First-principles data

We ran GGA-PBE on a (010)-oriented surface of LiTaO3 (Cmcm, No. 63) (3.8 Å film) and found that its work function is 5.19 eV. We ran r²SCAN on a (100) thin film of VO2 (about 11 Å thick, with Se for the outermost O) and found that its work function is 5.44 eV. When a (10-10)-oriented surface of dhcp K (4.1 Å film) is calculated with GGA-PBEsol, the work function is 2.36 eV. As measured, K (phase not stated) has a work function of 2.3 eV (polycrystal, preferred literature value). We ran GGA-PBEsol on a (010)-oriented surface of Cu2Al3 (C2/m, No. 12) (17.5 Å film) and found that its work function is 4.13 eV. When the (10-11) surface of Ni3S2 (R32) (12.2 Å film) is calculated with r²SCAN, the work function is 4.68 eV. When a sheet of 1T-VTe2 (P-3m1) (4 layers) is calculated with rev-vdW-DF2, the work function is 4.86 eV. When VTe2 (P-3m1) is measured, the work function is 4.7 eV (film, 1 layer, (001) face, 300 K, synchrotron photoemission). When a (100)-oriented surface of CoNiAl2 (P21, No. 4) (13.8 Å film) is calculated with GGA-PBE, the work function is 4.55 eV. When a neutral Sb vacancy (site 2 of 3) in a sheet of BiSb3Te6 (20-atom cell) is calculated with AM05 (remark: doubtful), the work function is 5.00 eV. When a (010)-oriented surface of PdNiGe2 (Pmc21, No. 26) (12.0 Å film) is calculated with GGA-PBEsol, the work function is 4.37 eV. When a (11-20)-oriented surface of ordered Zr0.5Ti0.5N (R-3m, No. 166) (7.8 Å film) is calculated with LDA, the work function is 2.73 eV. When a (010)-oriented surface of TiNbMo2 (Imm2, No. 44) (8.8 Å film) is calculated with r2SCAN+rVV10, the work function is 4.59 eV. When the (11-20) surface of Si3CGe2 (P3m1) (7.3 Å film) is calculated with LDA, the work function is 4.79 eV. We ran GGA-PBEsol on a (11-20)-oriented surface of Al2NP (R-3m, No. 166) (9.4 Å film) and found that its work function is 4.67 eV. We ran GGA-PBE on a (101)-oriented surface of CuBi2 (I4/mcm, No. 140) (4.4 Å film) and found that its work function is 3.75 eV. We ran GGA-PBE on a (100)-oriented surface of PdNiGe (P4/nmm, No. 129) (5.5 Å film) and found that its work function is 4.58 eV. We ran GGA-PBE on a (001) film of W2MoSi6 (about 10 Å thick ({100} on the underlying tetragonal axes), with Ta for the outermost W) and found that its work function is 4.85 eV. When a (0001)-oriented surface of Li3Ga2 (R-3m, No. 166) (18.4 Å film) is calculated with MS2, the work function is 4.31 eV. We ran PW91 on a (100)-oriented surface of CoNiGeSi (P21, No. 4) (13.5 Å film) and found that its work function is 4.62 eV. We ran GGA-PBEsol on a (10-10)-oriented surface of Ni2In3 (P-3m1, No. 164) (3.8 Å film) and found that its work function is 4.27 eV. When a (0001)-oriented surface of BaPb3 (R-3m, No. 166) (22.9 Å film) is calculated with GGA-PBE, the work function is 2.77 eV. When a (11-20)-oriented surface of NiCu (P-6m2, No. 187) (6.2 Å film) is calculated with GGA-PBEsol, the work function is 4.66 eV. We ran GGA-PBE on the (010) surface of TiSi (Cmmm) (4.1 Å film) and found that its work function is 3.67 eV. When the (110) surface of B2 CoFe (Pm-3m) (12.1 Å film) is calculated with r²SCAN, the work function is 4.87 eV. We ran GGA-PBE on a (100)-oriented surface of ordered NiGe0.5Si0.5 (P21, No. 4) (9.3 Å film) and found that its work function is 4.58 eV. We ran WC on a (100)-oriented surface of WMo2 (Fmmm, No. 69) (7.8 Å film) and found that its work function is 3.75 eV. We ran GGA-PBEsol on a (111)-oriented surface of L12 TiZn3 (Pm-3m, No. 221) (8.9 Å film) and found that its work function is 4.14 eV. We ran PW91 on a (110)-oriented surface of Sc2Ta2GaAs (F222, No. 22) (11.4 Å film) and found that its work function is 3.65 eV. When a (10-10)-oriented surface of MgZn2-type CaLi2 (15.9 Å film) is calculated with GGA-PBEsol, the work function is 2.89 eV. When a (10-10)-oriented surface of MoAl5 (P6322, No. 182) (4.2 Å film) is calculated with GGA-PBEsol, the work function is 4.41 eV. We ran r²SCAN on a (100)-oriented surface of alpha-TiPt (9.1 Å film) (remark: doubtful: the cells may differ in a second way, such as a distortion that only some of them made, so their differences needn't come from the stated change) and found that its work function is 4.42 eV. When an isolated sheet of MgSnO2I2 (Pmm2, No. 25) (1 layer) is calculated with PBE+D3 (remark: doubtful), the work function is 5.69 eV. We ran GGA-PBE on a (010)-oriented surface of Fe3Pd (Cmmm, No. 65) (4.2 Å film) and found that its work function is 4.75 eV.